When wollastonite-1A (CaSiO3) is calculated with Boltzmann equation in r2SCAN, the Wigner coherence term as a fraction of the total lattice thermal conductivity at 300 K (r2SCAN, Boltzmann transport) is 13.11 %, the anisotropy factor κ_lat(max)/κ_lat(min) at T = 300 K from the BTE with the r2SCAN meta-GGA is 1.67, the lowest directional κL at 300 K (r2SCAN, phonon BTE) is 3.43 W/mK, the mode-averaged phonon linewidth normalized by frequency at 300 K with the r2SCAN meta-GGA is 2.0 % and the direction-averaged lattice contribution to the thermal conductivity at 300 K from Boltzmann transport theory at the r2SCAN level is 4.62 W/mK. When CaSiO3 (P-1) is measured, the thermal conductivity is 4.04 W/(m K) (wollastonite, 298 K).
We ran r2SCAN+rVV10 on the (120) surface plane of wurtz-stannite AgCd2GaS4 and found that its surface energy σ is 0.52 J/m2.
When spinel HgIn2S4 is calculated with hybrid DFT (HSE06), the smallest HSE06 direct gap between the first and second conduction bands near the band edge (up to 5 eV) is 0.82 eV.
We ran phonons alone in r2SCAN, at 300 K on La3Au4Si4 (Immm) and found that its electron λ_mfp (300 K, r2SCAN) is 6.1 nm.
We ran r2SCAN+DMFT at 600 K with a fixed double counting on Mn4RuAl5 (P4/m) and found that its relative change in ρ at one-tenth of the assumed scattering rate is 5 %, its thermoelectric power factor S²σ of the paramagnetic phase at 600 K from DMFT is 0.1 μW/(cm K²) and its κe(600 K) from paramagnetic DMFT is 10.2 W/mK.
When ThAu2Si2 (I4/mmm) is calculated with DFT (r2SCAN), the heat of formation is -0.57 eV per atom.
When Ac2Ga2Te (R-3m) is calculated with r2SCAN+D4, the density ρ is 7.91 g/cm³, the E_hull (compound itself excluded from the hull) is -48 meV per atom and the DOS at the Fermi level is 0.24 per eV per atom.
We ran GW (G0W0 from r2SCAN) on K2PdO2 (Immm) (start: r²SCAN) and found that its calculated band gap is 3.68 eV.
We ran optB86b-vdW on moissanite-6H (SiC) and found that its volume per atom is 10.5 Å^3/atom. As measured, it has a volume of 10.36 Å³/atom (6-layer polytype, diffraction).
When V2RuC (P63/mmc) is calculated with isotropic Eliashberg theory in r2SCAN, the isotropic Eliashberg Tc (r2SCAN) is 5.4 K.
When Na3AlAs2 (Ibam) is calculated with DFT (r2SCAN), the density ρ is 2.82 g/cm³, the E_hull (compound itself excluded from the hull) is -42 meV per atom and the atomization energy per atom is 2.76 eV per atom. In experiments on it, the density is 2.8 g/cm³ (orthorhombic, calculated from lattice parameters, X-ray).
We ran DFT (r2SCAN) on ZnAlAsS (I212121) and found that its heat of formation is -0.77 eV per atom.